DFT-r2SCAN gives orthorhombic TmTa3C4 (space group Cmmm, #65) a heat of formation of -0.7 eV atom⁻¹.
DFT-r2SCAN gives Na2Au (space group I4/mcm) a heat of formation of -0.3 eV atom⁻¹.
DFT-PBEsol predicts that orthorhombic La3Au2N (space group Cmcm, #63) (wavelength: 633, thickness: 10) has a mean absorption cross section per unit volume of a small sphere in water at wavelengths from 400 to 700 nm of 24.8 μm² per μm³, a mean absorption cross section per unit volume of a small sphere in water at wavelengths from 700 to 1350 nm of 7.2 μm² per μm³ and an avg. imaginary dielectric constant from band-to-band transitions (800–2500 nm) of 33.9.
DFT-r2SCAN predicts that a (10-1)-oriented surface of monoclinic Lu2Mo2C3 (space group C2/m, #12) has a workfunction of 4.2 eV.
DFT-r2SCAN gives rhombohedral Lu6WO12 (space group R-3, #148) an a-axis lattice thermal conductivity at room temperature (r2SCAN, phonon BTE) of 3.83 W m⁻¹ K⁻¹, a b-axis lattice thermal conductivity at room temperature from the Boltzmann transport equation with r2SCAN of 3.83 W m⁻¹ K⁻¹, a κL along c at room temperature (r2SCAN-BTE) of 5.02 W m⁻¹ K⁻¹, a phonon mean free path at 50% cumulative lattice thermal conductivity at room temperature (BTE, r2SCAN) of 61.3 nm, a mean κ_lat at room temperature with no phonon–isotope scattering (r2SCAN phonon BTE) of 4.23 W m⁻¹ K⁻¹ and a four-phonon (4ph) share of scattering among the phonons responsible for heat transport at room temperature from the Peierls–Boltzmann equation in r2SCAN of 14.6 %.
r2SCAN+rVV10 gives BaSi (space group Cmcm) a shear modulus μ of 21 GPa and a tensile modulus of 52 GPa.
r2SCAN+rVV10 predicts that the (110) surface of Mg3Ga2P4 (space group C2/c) has a specific surface energy of 0.8 J/m2.
DFT-HSE06 gives rhombohedral CuGePS (space group R3m, #160) a heat of formation of -0.3 eV atom⁻¹.
DFT-r2SCAN predicts that Ni7Ir3 (space group C2/m) has a total magnetic moment per atom of 0.8 μB/atom.
Eliashberg theory (on r2SCAN's linear response, with PBEsol's spin-orbit correction) gives tetragonal YHf2Ga9 (space group P4/mmm, #123) a Sommerfeld coefficient γ (r2SCAN, SOC-corrected where applicable) of 13.57 mJ/(mol K²), a superconducting transition temperature from anisotropic Eliashberg theory in r2SCAN, including any correction for spin-orbit coupling of 1.2 K, an EPC constant λ of 0.53, a superconducting transition temperature from isotropic Eliashberg theory of 1.2 K, a London penetration depth λL in the clean limit of 41 nm and a r2SCAN superconducting coherence length in the clean limit, including any spin-orbit correction of 641 nm.
DFT-r2SCAN predicts that the (131) surface of ThMnCo4 (space group Cmmm) has a workfunction of 3.8 eV.
r2SCAN, with independent particles gives rhombohedral Zr6CN3 (space group R3, #146) (gap: HSE06, wavelength: 248, period: 100, width: 30, height: 210) an index of refraction of the film at 248 nm of 2.51 and a film k at 248 nm of 1.79.
DFT-r2SCAN gives trigonal Y9In3O2 (space group P-3m1, #164) (remark: the magnetic order is undecided) a highest magnetic moment on any atom of 0.16 μ_B, a magnetization of 0.11 T, a Fermi-level spin polarization magnitude of 15 % and an energy of the lowest non-ferromagnetic order relative to the ferromagnetic state of 3 meV per magnetic atom.
DFT-r2SCAN predicts that CuBe2GaSe4 (space group I-42m) has an incompressibility of 75 GPa.
HSE06+D3 predicts that rhombohedral RhTe6Cl3 (space group R-3c, #167) has a heat of formation of -0.5 eV atom⁻¹.
r2SCAN+rVV10 predicts that monoclinic Pb3MoO6 (space group C2/c, #15) has a cell volume per atom of 17 Å³ per atom.
In experiments on Ga3AlN4 (alloy, P63mc), the band gap is 3.95 eV (film, 106 nm, 300 K, spectroscopic ellipsometry). DFT-HSE06 gives monoclinic Ga3AlN4 (space group Pm, #6) a computed lowest direct bandgap of 3.73 eV, a ρ of 5.45 g cm⁻³ and an E_hull (compound itself excluded from the hull) of 4 meV atom⁻¹.
DFT-r2SCAN predicts that monoclinic Tb2Fe17C2 (space group C2/m, #12) (remark: 4f moments left out) has a total magnetic moment per atom of 2.0 μB/atom.
Boltzmann equation in r2SCAN gives tetragonal CuAlGeS4 (space group I-4, #82) a ratio of coherence conductivity κc to total lattice thermal conductivity κL at room temperature (BTE with the r2SCAN functional) of 0.79 %, a lattice thermal conductivity anisotropy ratio κ_max/κ_min at room temperature (BTE, r2SCAN) of 1.32, a lowest directional κL at room temperature (r2SCAN) of 8.49 W m⁻¹ K⁻¹, an average frequency-normalised phonon linewidth at room temperature (Boltzmann transport, r2SCAN) of 1.60 % and an orientation-averaged phonon thermal conductivity at room temperature from r²SCAN Boltzmann transport calculations of 9.39 W m⁻¹ K⁻¹.
r2SCAN+U gives monoclinic Mg4VO5 (space group C2/m, #12) an incompressibility of 170 GPa.
r2SCAN's bands fitted to HSE06's (with spin-orbit coupling) gives tetragonal Al4C2SeS (space group I-4, #82) an E_CBM − E_VBM of the bands used (HSE06+SOC) of 2.24 eV.
DFT-r2SCAN gives rhombohedral Cu3Zr3Te8 (space group R-3m, #166) a heat of formation of -0.6 eV atom⁻¹.
TASK predicts that tetragonal ZnBeTe2 (space group I-42d, #122) has a computed TASK lowest direct band gap minus fundamental band gap of 0.10 eV.
DFT-r2SCAN gives orthorhombic Na3VO4 (space group Pmn2_1, #31) a cell volume per atom of 15 Å³ per atom.
DFT-HSE06 gives monoclinic La(CN2)Br (space group P2_1/m, #11) a computed Eg of 4.5 eV.
r2SCAN, from the optical spectrum predicts that murchisite (Cr5S6) (space group P-31c) has a plasma frequency of the conduction electrons of 1.79 eV.
r2SCAN+U predicts that rhombohedral MgScTi(PO4)3 (space group R3c, #161) has a total magnetic moment per atom of 0.0 μB/atom.
r2SCAN+rVV10 gives the (10-10) surface of Hg3AsF6 (space group P-31m) a specific surface energy of 0.4 J/m2.
DFT-r2SCAN gives tetragonal ZrPd2Cu (space group I4/mmm, #139) an electron–phonon coupling constant times mean square phonon energy of 59.6 meV² and an α²F-weighted log-average phonon energy from r2SCAN, including any correction for SOC of 15.7 meV.
DFT-r2SCAN gives the (10-10) surface of Ca3Ga3TaSi2O14 (space group P321) a specific surface energy of 1.0 J/m2.
r2SCAN+rVV10 gives a (132)-oriented surface of tetragonal MgHg4Se5 (space group I-4, #82) a specific surface energy of 0.4 J/m2.
r2SCAN+rVV10 gives YMoN3 (space group Pna21) a shear modulus μ of 78 GPa and a tensile modulus of 205 GPa.